Calculated properties

formula & symmetry & case & theory & remark & result & measured \\
\hline
MgInCoCl$_{6}$ & No. 149 & - & hybrid DFT (HSE06) & doubtful: it includes the strain energy of another functional's geometry & formation enthalpy -1.2 eV/atom & - \\
La$_{2}$Ir$_{3}$Pd$_{4}$ & No. 69 & - & r²SCAN-L & doubtful: it includes the strain energy of another functional's geometry & formation enthalpy -0.6 eV/atom & - \\
CuFeS2 & I-4 & - & hybrid DFT (HSE06) & - & highest spin moment of any atom 3.606 Bohr magnetons & CuFeS2 (chalcopyrite, tetragonal, I-42d): ordered moment = 3.85 μB (for Fe, powder neutron diffraction) \\
Al$_{4}$CO$_{4}$ & No. 36 & +1.5% strain applied along the [001] axis & r²SCAN+D4 & - & volume 12 Å3/atom & unstrained Al4CO4 (Cmc21): volume = 12.46 Å³/atom (diffraction) \\
Li$_{4}$MnVP$_{3}$O$_{12}$ & No. 1 & - & DFT-PBEsol & - & formation enthalpy -2.3 eV/atom & - \\
ordered MnAl$_{1.5}$Ga$_{1.5}$ & No. 21 & (001)-plane biaxial strain: +1.2% & PET-OMat-S (machine-learned potential) & - & elastic strain energy 2.709 meV/atom; mean in-plane normal stress in the tension-positive convention 2.386 GPa & - \\
AlMo$_{3}$ & No. 225 & - & DFT (r2SCAN) & - & theoretical density 8.521 g/cm^3; average nearest-neighbor distance ⟨d$_{NN}$⟩ 2.711 Å; unit-cell parameter a 6.261 Å; average nearest-neighbor distance at the 8-coordinate Al site 2.711 Å & AlMo3 (Pm-3n): density = 8.2 g/cm³ \\
PtAlIn & No. 129 & +0.75% strain applied along the [100] axis & SCAN & - & average DOS within approximately ±0.2 eV of the Fermi level 0.379 states/eV per atom & - \\
Os$_{3}$Pd$_{4}$ & No. 12 & - & DFT (r2SCAN) & - & average DOS within approximately ±0.2 eV of the Fermi level 0.959 states/eV per atom; G$_{VRH}$ 127.7 GPa; E$_{VRH}$ 329.6 GPa; ν$_{H}$ 0.291; longitudinal sound speed in the polycrystalline material 5.143 km s⁻¹; transverse elastic wave velocity in the polycrystal 2.794 km s⁻¹ & - \\
CrIBr$_{2}$ & No. 5 & FM state & optB88-vdW+U & - & magnetization M 0.8 Bohr magnetons per atom & - \\
TiCu$_{3}$ & No. 221 & - & MACE-MPA-0 (machine-learned potential) & - & frequency of the lowest Γ-point optical mode (negative values denote imaginary frequencies) 125.0 cm-1 & - \\
Ru$_{3}$CoNi$_{4}$ & No. 123 & - & SCAN & - & average DOS within approximately ±0.2 eV of the Fermi level 1.077 states/eV per atom; spin polarization near the Fermi level -17.13 %; highest spin moment of any atom 1.997 Bohr magnetons & - \\
IrNi$_{3}$Cu$_{3}$Al & No. 160 & - & DFT (r2SCAN) & - & average DOS within approximately ±0.2 eV of the Fermi level 0.746 states/eV per atom & - \\
MgLa$_{3}$Fe & No. 221 & - & hybrid DFT (HSE06) & - & formation enthalpy 0.3 eV/atom & - \\
ordered Sn$_{0.5}$Ge$_{0.25}$Si$_{0.25}$ & No. 160 & - & PET-MAD-S 1.6 (machine-learned potential) & - & volume 28 Å3/atom & - \\
Li6Mn5SbO12 & C2/m & - & DFT (r2SCAN) & - & highest spin moment of any atom 4.470 Bohr magnetons & - \\